Simulation summary

[r2SCAN+rVV10 shifted to the HSE06 gap] Zr2AtBr5 (space group Amm2): long-wavelength limit of the optical refractive index n_∞ = 2.88, optical permittivity ε_opt = 8.31, long-wavelength refractive-index anisotropy = 1.932, double refraction for 589 nm light = 1.460, photon energy at which the direct absorption coefficient reaches 1 μm⁻¹ = 1.09 eV, theoretical absorption onset relative to the band gap = 0.29 eV
[r2SCAN+U shifted to the HSE06 gap] Mn2O(PO4) (space group Pnma): long-wavelength limit of the optical refractive index n_∞ = 1.92, optical permittivity ε_opt = 3.69, refractive index n (λ = 589 nm) = 2.07, long-wavelength refractive-index anisotropy = 0.202, double refraction for 589 nm light = 0.297, photon energy at which the direct absorption coefficient reaches 1 μm⁻¹ = 2.55 eV
[r2SCAN+rVV10 shifted to the HSE06 gap] C26H36Al2Cl6N2 (space group P-1): long-wavelength limit of the optical refractive index n_∞ = 1.74, optical permittivity ε_opt = 3.02, refractive index n (λ = 589 nm) = 1.58, long-wavelength refractive-index anisotropy = 0.155, double refraction for 589 nm light = 0.425, photon energy at which the direct absorption coefficient reaches 1 μm⁻¹ = 1.93 eV
[r2SCAN+U shifted to the HSE06 gap] magnesium zinc iron oxide (Mg6ZnFeO8) (space group Cmmm): long-wavelength limit of the optical refractive index n_∞ = 1.82, optical permittivity ε_opt = 3.33, refractive index n (λ = 589 nm) = 1.85, long-wavelength refractive-index anisotropy = 0.009, double refraction for 589 nm light = 0.011, Abbe coefficient = 40
[r2SCAN+rVV10 shifted to the HSE06 gap] rubidium copper thorium selenide (RbCuThSe3) (space group Cmcm): long-wavelength limit of the optical refractive index n_∞ = 2.41, optical permittivity ε_opt = 5.80, refractive index n (λ = 589 nm) = 2.58, long-wavelength refractive-index anisotropy = 0.222, double refraction for 589 nm light = 0.295, photon energy at which the direct absorption coefficient reaches 1 μm⁻¹ = 2.99 eV
[r2SCAN+rVV10 shifted to the HSE06 gap] cesium magnesium cadmium chloride (Cs3MgCd2Cl9) (space group P-3m1): long-wavelength limit of the optical refractive index n_∞ = 1.77, optical permittivity ε_opt = 3.13, refractive index n (λ = 589 nm) = 1.80, long-wavelength refractive-index anisotropy = 0.000, double refraction for 589 nm light = 0.001, Abbe coefficient = 37
[r2SCAN shifted to the HSE06 gap] Na6VF12 (space group P-1): long-wavelength limit of the optical refractive index n_∞ = 1.58, optical permittivity ε_opt = 2.49, refractive index n (λ = 589 nm) = 1.73, long-wavelength refractive-index anisotropy = 0.285, double refraction for 589 nm light = 0.573, photon energy at which the direct absorption coefficient reaches 1 μm⁻¹ = 2.48 eV
[r2SCAN+rVV10 shifted to the HSE06 gap] MgGa2H2F6 (space group P-3m1): long-wavelength limit of the optical refractive index n_∞ = 1.42, optical permittivity ε_opt = 2.01, refractive index n (λ = 589 nm) = 1.43, long-wavelength refractive-index anisotropy = 0.013, double refraction for 589 nm light = 0.014, Abbe coefficient = 64
[r2SCAN+rVV10 shifted to the HSE06 gap] rubidium sodium rhenium bromide (RbNaReBr6) (space group P-31c): long-wavelength limit of the optical refractive index n_∞ = 1.85, optical permittivity ε_opt = 3.42, refractive index n (λ = 589 nm) = 1.92, long-wavelength refractive-index anisotropy = 0.006, double refraction for 589 nm light = 0.012, Abbe coefficient = 14
[r2SCAN+U shifted to the HSE06 gap] potassium nickel palladium oxide (K2NiPd2O6) (space group C2/m): long-wavelength limit of the optical refractive index n_∞ = 2.31, optical permittivity ε_opt = 5.35, refractive index n (λ = 589 nm) = 2.48, long-wavelength refractive-index anisotropy = 0.359, double refraction for 589 nm light = 0.450, Abbe coefficient = 9.5
[r2SCAN shifted to the HSE06 gap] CmCd3P3 (space group P63/mmc): long-wavelength limit of the optical refractive index n_∞ = 3.38, optical permittivity ε_opt = 11.4, refractive index n (λ = 589 nm) = 4.36, long-wavelength refractive-index anisotropy = 0.193, double refraction for 589 nm light = 0.380, photon energy at which the direct absorption coefficient reaches 1 μm⁻¹ = 1.61 eV
[r2SCAN shifted to the HSE06 gap] chromium nitride (CrN) (space group Immm): long-wavelength limit of the optical refractive index n_∞ = 3.62, optical permittivity ε_opt = 13.1, refractive index n (λ = 589 nm) = 4.79, photon energy at which the direct absorption coefficient reaches 1 μm⁻¹ = 1.91 eV, theoretical absorption onset relative to the band gap = 0.44 eV, photon energy at which the direct absorption coefficient reaches 10 μm⁻¹ = 2.11 eV; vs expt.: CrN (Fm-3m): refractive index 1.292 (film, at 193 nm), electronic permittivity 15 (film, 300 K, far-infrared ellipsometry)
[r2SCAN+rVV10 shifted to the HSE06 gap] thallium neodymium samarium sulfide (Tl3NdSm2S6) (space group C2/m): long-wavelength limit of the optical refractive index n_∞ = 2.59, optical permittivity ε_opt = 6.70, refractive index n (λ = 589 nm) = 2.78, long-wavelength refractive-index anisotropy = 0.040, double refraction for 589 nm light = 0.052, photon energy at which the direct absorption coefficient reaches 1 μm⁻¹ = 2.99 eV
[r2SCAN shifted to the HSE06 gap] YNbO2(SeO3)2 (space group Cmce): long-wavelength limit of the optical refractive index n_∞ = 2.01, optical permittivity ε_opt = 4.04, refractive index n (λ = 589 nm) = 2.06, long-wavelength refractive-index anisotropy = 0.206, double refraction for 589 nm light = 0.234, Abbe coefficient = 29
[r2SCAN+rVV10 shifted to the HSE06 gap] Sr2PrPaBi4 intermetallic (space group P2/m): long-wavelength limit of the optical refractive index n_∞ = 4.28, optical permittivity ε_opt = 18.3, refractive index n (λ = 589 nm) = 3.25, long-wavelength refractive-index anisotropy = 0.488, double refraction for 589 nm light = 0.333, photon energy at which the direct absorption coefficient reaches 1 μm⁻¹ = 0.43 eV
[r2SCAN+U shifted to the HSE06 gap] MgCr2Ge4O12 (space group C2): long-wavelength limit of the optical refractive index n_∞ = 1.82, optical permittivity ε_opt = 3.31, refractive index n (λ = 589 nm) = 1.85, long-wavelength refractive-index anisotropy = 0.018, double refraction for 589 nm light = 0.020, Abbe coefficient = 42